Calculated properties

With PBE+SOC, we obtain for Sc [Fm-3m] a theoretical band gap of 0.00 eV. Experiment gives Sc (P63/mmc) a band gap of 0 eV (a metal, no gap).

With r2SCAN, we obtain for perovskite KTaO3 a theoretical band gap of 2.59 eV. Experiment gives KTaO3 (Pm-3m) a band gap of 3.5 eV (n-type).

With PBE0, we obtain for BC2N [P2221] (-2.4% biaxial strain in the (010) plane, other dimensions held) a theoretical band gap of 4.15 eV. Measurements on unstrained BC2N (phase not stated) find a band gap of 2.0 eV.

Calculations on N3 Ti2 Zr1 [P-3m1] (ordered, space group P-3m1, 33% unlike pairs) with r2SCAN yield a theoretical band gap of 0.00 eV.

Calculations on C1 Ge1 Si14 [P-42m] with GFN1-xTB (tight binding) yield a theoretical band gap of 0.00 eV.

With MS2, we obtain for Bi1 Cd1 Cl1 Hg1 [P3m1] (at 0.5 GPa) a theoretical band gap of 0.00 eV.

With HSE06@PBE, we obtain for cubic CsPbF3 ((001) biaxial strain, ε = -1.5%) a theoretical band gap of 3.77 eV.

Calculations on Cd1 O3 Zn2 [Cm] (ε = +2% along [010], all other strain components zero) with HSE06@PBE yield a theoretical band gap of 1.74 eV.

Calculations on Hg4SeSTe2 [P4/mmm] with PBEsol yield a theoretical band gap of 0.00 eV.

Calculations on ordered AlP0.5As0.5 [P3m1] with HSE06 yield a theoretical band gap of 2.46 eV.

With RPBE, we obtain for Ba1 Ca1 O6 Ti2 [Pm] a theoretical band gap of 2.12 eV.

With HSE03, we obtain for Cd1 Na2 O4 Pb1 [I-4m2] (at 3 GPa) a theoretical band gap of 1.46 eV.

With PBE+D3(BJ), we obtain for Br2 Cl3 F3 [Cm] (ε = -3.6% along [010], all other strain components zero) a theoretical band gap of 1.45 eV.

Calculations on Cu1 Mg4 Se5 [I4/mmm] with r2SCAN yield a theoretical band gap of 0.00 eV.

Calculations on ilmenite-type LiNbO3 [R-3] ((10-10) biaxial strain, ε = +2.4%) with PBE yield a theoretical band gap of 3.86 eV. As measured, unstrained LiNbO3 (trigonal, R3c) has a band gap of 4.0 eV.

Calculations on a sheet of MgPbO2 (-3% biaxial strain in its plane) with PBE0@PBE yield a theoretical band gap of 4.58 eV.